First-principles data

In experiments on unstrained Ba2SiO4 (Pnma), the volume is 15.84 Å³/atom (diffraction). DFT (PBEsol) gives beta-K2SO4-type Ba<sub>2</sub>SiO<sub>4</sub> (biaxially strained by -1.5% in the (010) plane) a V/N of 15 Å³/atom.
Experimentally, Pb (P63/mmc) has a volume of 29.31 Å³/atom (diffraction). PET-OMat-S (machine-learned potential) predicts that hcp Pb has a V/N of 32 Å³/atom.